MgVO2 [C2/m, monoclinic] by PBEsol+DMFT => largest lasting magnetic moment of any d shell in the paramagnetic regime 2.859 Bohr magnetons, largest instantaneous d-shell moment m_inst 2.946 Bohr magnetons
LiLa2RuO6 [C2/m] by WC => maximum site-projected spin moment 1.835 Bohr magnetons [measured: LiLa2RuO6 (P21/c): ordered moment 2.2 μB (powder, for Ru, neutron diffraction)]
LiCd2GaS4 [I-42m, tetragonal] by HSE06 => average volume per atom 22.8 A^3/atom
CuFe2Se4 [C2/m, monoclinic] by PBEsol => ρ 7.180 g/cm^3, mean nearest-neighbour (NN) spacing 2.372 Å, unit cell dimension a 12.42 Å, lattice parameter b 3.520 Å, length of lattice vector c 5.858 Å, lattice angle β of the conventional cell 117.5 °
CsAlTe2 [Immm, orthorhombic], under 4 GPa pressure by HSE06 => calculated lowest direct band-gap energy E_dir 2.487 eV
Ba2Rh2Zn [R-3m, rhombohedral] by PBEsol => density of states N(E) averaged over approximately EF ± 0.2 eV 0.956 states/eV per atom
C6H2F2N2O [P212121] by LDA (remark: doubtful) => hole conductivity effective mass (directional harmonic mean) 7.810 m0
Ag5Ge [Amm2, orthorhombic] by PET-MAD-S 1.6 (machine-learned potential) (remark: without LO-TO splitting) => highest phonon wavenumber at q = 0 (without LO–TO splitting) 163 cm⁻¹